Computed values

Na6H4IBr (space group C2/m) was studied in DD-r2SCANH, where its theoretical smallest direct gap equals 5.229 eV. FeGa2 (space group Fm-3m) was studied in HSEsol (remark: not the ground state; doubtful), where its transverse speed of sound in a polycrystal equals 2.501 km/s and its elastic Debye temperature equals 344.5 K. Fr2KInH2F4 (space group I4/mmm) was studied in PET-MAD-S 1.6 (machine-learned potential), where its volume equals 21 Å³/atom. Within DFT (PBEsol), Na2O (space group Fm-3m) is found to have a longitudinal speed of sound in a polycrystal of 6.131 km/s, a transverse speed of sound in a polycrystal of 3.637 km/s and an elastic Debye temperature of 496.5 K. RuRhZnSn (space group F-43m, no. 216) was studied in DFT (PBEsol), where its volume equals 15 Å³/atom. Within r2SCAN meta-GGA, K3ScBr6 (space group C2/m, no. 12) is found to have a mean distance from the Sc site to its 6 nearest neighbours of 2.658 Å. AlBN2 (space group Pmn2_1, no. 31) was studied in DFT (PBEsol), where its lowest optical phonon at the zone centre (negative if imaginary) equals 280.1 cm⁻¹, its mean lattice thermal conductivity at 300 K equals 76.03 W/(m K) and its mean lattice thermal conductivity at 300 K with a single isotope of each element equals 77.76 W/(m K). Co2NiGe2 (space group R3m) (at 12 GPa) was studied in HSE06 hybrid DFT, where its volume equals 11 Å³/atom. Within TPSS, Cs2K2ZnAs2 (space group R-3m, no. 166) is found to have a theoretical band gap of 0.9 eV. Within MACE-MPA-0 (machine-learned potential), Cs2CdGeS4 (space group I-4, no. 82) is found to have a formation energy of -0.8 eV/atom. Measurements on unstrained IrO2 (P42/mnm) find a resistivity of 30 μΩ cm (295 K). Within DFT (PBEsol), IrO2 (space group P42/mnm) (-2.4% biaxial strain in the (110) plane) is found to have a resistivity at 300 K of 8 μΩ cm. Mg6Cu2AuBi3 (space group Immm) was studied in BEEF-vdW, where its theoretical band gap equals 0.0 eV. HgPbSe (space group P3m1, no. 156) was studied in PBEsol+D3(BJ) (remark: doubtful: it includes the strain energy of another functional's geometry), where its formation energy equals -0.2 eV/atom. Within HSE06 hybrid DFT, antifluorite Mg2C (biaxially strained by +2.25% in the (110) plane) is found to have a theoretical smallest direct gap of 1.959 eV. Within PBEsol+D3(BJ), Sr2Mg4BiSb3 (space group Amm2, no. 38) is found to have a formation energy of -0.7 eV/atom. Within WC, NbRuRhGa (space group F-43m) is found to have a density of states within about 0.2 eV of the Fermi level of 1.077 states/eV per atom and a mean Fermi velocity of 2.305 10⁵ m/s.